Simulation summary

rVV10 predicts that CuAgSe4O10 (P-1) has a shear modulus (Hill average) of 14.97 GPa, a Young's modulus (Hill average) of 37.91 GPa, a largest spin moment on one atom of 0.478 μB, an energy of mixing from AgSe2O5 and CuSe2O5 in the C2/c structure of 1.389 meV/atom and a Poisson's ratio (Hill average) of 0.266.
PBEsol predicts that CaPdZnGa2 (I-4m2) has a bulk modulus of 77 GPa.
r2SCAN gives Ba2Rh2Zn (#166) (remark: without LO-TO splitting) a highest zone-center phonon of 208 cm-1.
HSE06 gives AgScSnO4 (I-4) a volume of 18.3 Å³/atom.
TPSSh gives Y3Sc2InN6 (#12) (+2.4% axial strain in the [010] direction) a theoretical smallest direct gap of 1.345 eV.
In the lab, unstrained SrIn2O4 (orthorhombic, Pnma) shows a band gap of 3.67 eV (powder, diffuse reflectance). HSE06 predicts that calcium ferrite-type SrIn2O4 (biaxial ε∥ = -3%, (010) plane) has a theoretical smallest direct gap of 3.662 eV.
r2SCAN predicts that MgThN2 (Pmmn) has a volume of 15.9 Å³/atom.
PBEsol predicts that Ba2SrGa3 (#2) has a bulk modulus of 21 GPa.